formula	space group	system	observed	method	result
CuBS2	P2_1	+1.5% uniaxial strain along [001], other dimensions held	unstrained CuBS2 (I-42d): band gap 3.61 eV (powder, UV-Vis diffuse reflectance)	DFT-HSE06	calculated band gap 2.28 eV
cubic perovskite SrSnO3	-	+1.5% biaxial strain in the (111) plane	-	DFT-r2SCAN	hole mass (harmonic mean over directions) 1.040 m_e; energy relative to the unstrained cell 5.537 meV/atom; mean in-plane stress, positive in tension 4.607 GPa